Computed values

Q: What does SevenNet-0 (machine-learned potential) give for SiC (Cmmm, orthorhombic) (remark: doubtful: it includes the strain energy of another functional's geometry)?
A: The formation energy is 0.3 eV per atom.
Experiment gives SiC (β, cubic, F-43m) a formation enthalpy of -65.3 kJ/mol, or -0.338 eV/atom (298 K).

Task: estimate the PBEsol result for AlGaP2 (P-4m2, tetragonal).
Answer: formation energy -0.5 eV per atom

Task: estimate the WC result for VMo3N4 (P-6m2, hexagonal) (remark: doubtful: it includes the strain energy of another functional's geometry).
Answer: formation energy -1.0 eV per atom

Q: What does PET-OMat-S (machine-learned potential) give for TaWSi4 (Cmmm, orthorhombic)?
A: The formation energy is -0.4 eV per atom.

Task: estimate the r2SCAN result for EuGe2-type BaSi2.
Answer: formation energy -0.4 eV per atom
Experimentally, BaSi2 (Pnma) has a formation enthalpy of -140 kJ/mol (powder, Knudsen effusion vapour pressures).

Q: What does PET-OMAD-S (machine-learned potential) give for AlNbC2 (P-6m2, hexagonal)?
A: The formation energy is 0.1 eV per atom.

Q: What does r2SCAN give for In2AlNAs2 (I-4m2)?
A: The formation energy is -0.2 eV per atom.

Q: What does PET-OMAD-S (machine-learned potential) give for SnPb3Te4 (Pm-3m)?
A: The formation energy is -0.4 eV per atom.